| Formula | Space group | Case | experiment | Functional | Remark | Result |
|---|---|---|---|---|---|---|
| Nb4W5Ta | #123 | - | - | DFT-r2SCAN | - | atomic volume 16.8 Å³/atom |
| Mg2Sc2Co | #139 | at 2 GPa | - | DFT-PBEsol | doubtful: the k-mesh, or the interpolation on it, may be too coarse | largest on-site spin moment 0.625 μ_B |
| Sn3PtNi12 | P4/mmm | - | - | MACE-MPA-0 (machine-learned potential) | without LO-TO splitting | highest-frequency Γ mode without LO–TO splitting 240 cm-1 |
| 4H-germanium | - | +3% strain applied along the [0001] axis | unstrained Ge (Fd-3m): volume = 22.63 Å³/atom (298 K, diffraction) | Tersoff (force field) | - | atomic volume 23.1 Å³/atom |
| Pd2Si3Ge | #224 | - | - | MS-PBEl | doubtful: it includes the strain energy of another functional's geometry | E_form -0.18 eV/atom |
| Rb2KNaCu2As2 | #6 | - | - | DFT-PBEsol | - | electron band mass 0.28 m_e |
| Lu2Ge2O5 | #164 | - | - | r2SCAN+rVV10 | - | theoretical Eg 0.73 eV |
| Ca2Ni4AgSb3 | #115 | - | - | PBEsol+DMFT | - | maximum PM-phase persistent d-shell moment 0.104 μ_B; largest instantaneous d-shell magnetic moment 0.955 μ_B; mass enhancement m*/m 1.331 |